DFT results

formula	symmetry	case	functional	cell volume per atom [Å3/atom]	experiment
TiNiSi2	Pmn21	-	MACE-MPA-0 (machine-learned potential)	12.9	-
Zn4HfSnO8	P2/m	-	GGA-PBEsol	11.6	-
LiMg	P-6m2	-0.75% biaxial strain in the (10-10) plane	MEAM (force field)	20.8	-
rock-salt PbSe	Fm-3m	-	GGA-PBE	30.0	volume = 28.67 Å³/atom (298 K, diffraction)
PtPdGeSi	Pmn2_1	-	GGA-PBEsol	15.3	-
RbYS2	R-3m	-	GGA-PBE	27.7	volume = 26.95 Å³/atom (302 K, diffraction)
Cd5Hg3Te8	Pm	+3% biaxial strain in the (010) plane	DFT-LDA	34.4	-
Cd2SeTe	P3m1	-1.6% biaxial strain in the (0001) plane	PET-OMat-S (machine-learned potential)	32.4	-